Ba7MnFe6F34 (C2/m): theory against experiment

Volume. Calculations give 15.29 Å³/atom with r2SCAN+U. Experiment gives 15.23 Å³/atom (diffraction).